DFT results

Task: estimate the DFT (PBEsol) result for Y₂GaAl (P4/mmm, No. 123).
Answer: average volume per atom 22 Å³ per atom

Task: estimate the rev-vdW-DF2 result for Ag₂AuIn (P4/mmm, No. 123).
Answer: average volume per atom 18 Å³ per atom

Q: What does MACE-MPA-0+D3(BJ) (machine-learned potential) give for Ga₄Se₅S (Cm, No. 8)?
A: The average volume per atom is 23 Å³ per atom.

Task: estimate the HSE06+D3(BJ) result for ScHBr2 (P63/mmc).
Answer: average volume per atom 18 Å³ per atom

Q: What does hybrid DFT (HSE06) give for Au₃Si (Pm3̄m, No. 221)?
A: The average volume per atom is 17 Å³ per atom.

As measured, NaNb3O8 (Pmmn) has a volume of 14.05 Å³/atom (diffraction).
Task: estimate the DFT (r2SCAN) result for NaNb₃O₈ (C2/c, No. 15).
Answer: average volume per atom 12 Å³ per atom

Q: What does DFT (LDA) give for cubic Ca₂Si?
A: The average volume per atom is 29 Å³ per atom.

Task: estimate the MS-PBEl result for ZrFeRhGa (F4̄3m, No. 216).
Answer: average volume per atom 15 Å³ per atom

Q: What does r²SCAN-L give for Zr₆Si₂Al (P6̄2m, No. 189)?
A: The average volume per atom is 20 Å³ per atom.

Q: What does DFT (PBEsol) give for LiYS₂ (I4₁/amd, No. 141) (+0.8% biaxial strain in the (001) plane)?
A: The average volume per atom is 20 Å³ per atom.

Task: estimate the SevenNet-0+D3(BJ) (machine-learned potential) result for SbAs₃O₄F₄ (P1, No. 1).
Answer: average volume per atom 17 Å³ per atom

Measurements on BaSi2 (P-3m1) find a volume of 25.20 Å³/atom (diffraction).
Task: estimate the DFT (PBEsol) result for trigonal BaSi₂.
Answer: average volume per atom 24 Å³ per atom

Q: What does DFT (PBEsol) give for zinc-blende GaSb?
A: The average volume per atom is 29 Å³ per atom.

As measured, unstrained Ta2Co (I4/mcm) has a volume of 15.49 Å³/atom (diffraction).
Q: What does EAM (force field) give for Ta₂Co (I4/mcm, No. 140) (-3% biaxial strain in the (001) plane)?
A: The average volume per atom is 15 Å³ per atom.

Q: What does PET-OMAD-S (machine-learned potential) give for ScInZnSe3 (Cmcm) (-1% biaxial strain in the (010) plane)?
A: The average volume per atom is 23 Å³ per atom.

Task: estimate the LAK result for MgAlIn2 (I-4m2) (-1.5% biaxial strain in the (001) plane).
Answer: average volume per atom 22 Å³ per atom

Task: estimate the r²SCAN+SOC result for TaWMo2N4 (P-3m1).
Answer: average volume per atom 10 Å³ per atom

Task: estimate the hybrid DFT (HSE06) result for TaW₃ (Immm, No. 71) (+2% biaxial strain in the (001) plane).
Answer: average volume per atom 17 Å³ per atom

Measurements on unstrained CuAlS2 (I-42d) find a volume of 18.38 Å³/atom (diffraction).
Task: estimate the hybrid DFT (HSE06) result for chalcopyrite CuAlS2 (I-42d) (+1.5% biaxial strain in the (110) plane).
Answer: average volume per atom 19 Å³ per atom

When unstrained PtIn2 (Fm-3m) is measured, the volume is 21.48 Å³/atom (diffraction).
Task: estimate the LAK result for fluorite-type PtIn₂ (-1.2% biaxial strain in the (111) plane).
Answer: average volume per atom 23 Å³ per atom

Q: What does SG4 give for Mg₂SiGeBi₄ (I4̄, No. 82)?
A: The average volume per atom is 33 Å³ per atom.

Q: What does MACE-MPA-0 (machine-learned potential) give for MnSn4 (Im-3m)?
A: The average volume per atom is 25 Å³ per atom.

Q: What does SevenNet-0+D3(BJ) (machine-learned potential) give for TeSe₃O₈ (Pm, No. 6)?
A: The average volume per atom is 15 Å³ per atom.

Q: What does hybrid DFT (HSE06) give for SiGe₃O₈ (P1, No. 1)?
A: The average volume per atom is 16 Å³ per atom.

Task: estimate the vdW-DF3-opt2 result for Pb₃SSe₂ (P3̄m1, No. 164).
Answer: average volume per atom 28 Å³ per atom

When unstrained ScNi5 (P6/mmm) is measured, the volume is 12.34 Å³/atom (diffraction).
Task: estimate the DFT (PBEsol) result for ScNi5 (F-43m) (-0.8% biaxial strain in the (111) plane).
Answer: average volume per atom 12 Å³ per atom

Q: What does PET-OMat-S (machine-learned potential) give for TiNiIn₅ (P4/mmm, No. 123)?
A: The average volume per atom is 21 Å³ per atom.

Q: What does PET-OMat-S (machine-learned potential) give for Sn₃Ge₂ (Imm2, No. 44) (at 2 GPa)?
A: The average volume per atom is 30 Å³ per atom.

Measurements on TiPd3 (Pm-3m) find a volume of 13.94 Å³/atom (diffraction).
Q: What does DFT (PBEsol) give for L12 TiPd₃ (Pm3̄m, No. 221)?
A: The average volume per atom is 14 Å³ per atom.

Q: What does r²SCAN+D3(BJ) give for RaMgPH (P3m1) (-1% biaxial strain in the (0001) plane)?
A: The average volume per atom is 22 Å³ per atom.

Q: What does PET-OMat-S (machine-learned potential) give for Zr₂NiSi₂ (P4/mbm, No. 127)?
A: The average volume per atom is 16 Å³ per atom.

In the lab, K4OBr2 (I4/mmm) shows a volume of 31.25 Å³/atom (diffraction).
Task: estimate the optPBE-vdW result for anti-K2NiF4-type K₄OBr₂.
Answer: average volume per atom 32 Å³ per atom